According to r2SCAN+rVV10, B4 MgSe (ε_biax = -4.5% in the (10-10) plane) has a cell volume per atom of 24.8 Å³ per atom. According to DD-RSH-CAM, AgInSO5 in C2/c has a theoretical bandgap of 5.45 eV. At the DFT (PBEsol) level, Ag3In in Pmm2 (remark: doubtful: the cells may differ in a second way, such as a distortion that only some of them made, so their differences needn't come from the stated change) shows an average band velocity magnitude at EF of 10.39 10⁵ m/s, a direction-averaged Drude plasma frequency of 7.899 eV and a direction-averaged ρλ of 10.13 10⁻¹⁶ Ω m². According to hybrid DFT (HSE06), Pt2Ge2TeS in P21 (at 10 GPa) has a theoretical minimum direct band gap of 1.246 eV. According to hybrid DFT (HSE06), HgCd3STe3 in Amm2 has a theoretical bandgap of 0.54 eV. According to DFT-LDA, SrCa3Ag in Pm-3m (remark: doubtful) has an electronic density of states near the Fermi level (within about 0.2 eV) of 1.147 states/eV per atom. At the hybrid DFT (HSE06) level, Al4As3GaP2 in R3m shows a theoretical bandgap of 1.88 eV. According to r2SCAN+D3(BJ), AgF2Na in P2_1/m has a cell volume per atom of 13.1 Å³ per atom. When unstrained CdTe (F-43m) is measured, the highest zone-centre phonon is 141 cm⁻¹ (Raman scattering). According to bond-order (force field), cubic CdTe (ε_[110] = +1.6%, uniaxial) (remark: without LO-TO splitting) has a top zone-centre optical mode of 184 cm^-1. At the r2SCAN+D3(BJ) level, GaBr in Cmcm (remark: doubtful: it relaxed to a cell whose proportions differ from the given one's by over 8%) shows a cell volume per atom of 29.5 Å³ per atom. According to rev-vdW-DF2, K2GeBr4 in C2/m has a cell volume per atom of 32.0 Å³ per atom. According to DFT (PBEsol), ordered TiIn0.5Al0.5 in P4/mmm has a lowest zone-center optical phonon frequency (negative if imaginary) of 116.2 cm^-1, a phonon-limited basal-plane resistivity at 300 K of 15.24 uOhm cm, a ρc (phonon-limited, 300 K) of 80.36 uOhm cm, an electron-phonon coupling constant λ of 0.322 and an electron mean free path at 300 K of 5.694 nm. At the hybrid DFT (HSE06) level, Ag2GaBO4 in I-4 (-0.75% biaxial strain in the (001) plane) shows a relative change in the (001) interplanar spacing of 1.163 %. According to PBEsol+SOC, Br2ClNa3 in P-3m1 has a theoretical minimum direct band gap of 3.945 eV. According to rVV10, PSSbSe2 in Cm has a mean P NN distance of 2.292 Å and a mean Sb NN distance of 2.585 Å. At the DFT (r2SCAN) level, Hf2O8SnV in Cmm2 shows a maximum atom-resolved spin moment of 0.876 Bohr magnetons. According to PET-OMat-S (machine-learned potential), Y4Pt3Pd in P4/mmm has an elastic stiffness constant C44 of 34.52 GPa, a Poisson's ratio from the Hill-averaged bulk and shear moduli of 0.341, a longitudinal sound velocity vl (polycrystalline) of 3.893 km/s, a polycrystalline transverse sound velocity of 1.911 km/s and a ΘD (elastic) of 229.9 K. According to DFT (r2SCAN), Mg3ZrRh4 in R-3m has an intrinsic resistivity at 300 K of 6.6 uOhm cm. At the TASK level, CaIr2O6 in P-31m shows a theoretical bandgap of 0.00 eV. According to hybrid DFT (HSE06), Cd2MgSe4Zn in R3m has a cell volume per atom of 26.9 Å³ per atom. At the DFT (PBEsol) level, BGeTa2 in P6_3/mmc shows a lowest zone-center optical phonon frequency (negative if imaginary) of 79.44 cm^-1, a phonon-limited basal-plane resistivity at 300 K of 31.83 uOhm cm, a ρc (phonon-limited, 300 K) of 11.67 uOhm cm, an electron-phonon coupling constant λ of 0.383 and an electron mean free path at 300 K of 6.657 nm. According to DFT (r2SCAN), As2GaIn3P2 in Amm2 has a lowest zone-center optical phonon frequency (negative if imaginary) of 47.43 cm^-1. At the MACE-MPA-0 (machine-learned potential) level, GeLaZn in P6/mmm shows a formation energy from the elements of -0.54 eV per atom. At the r2SCAN+D3(BJ) level, As2Ba3H3Mg3Sb in R3 shows an average electron effective mass of 0.38 m_e.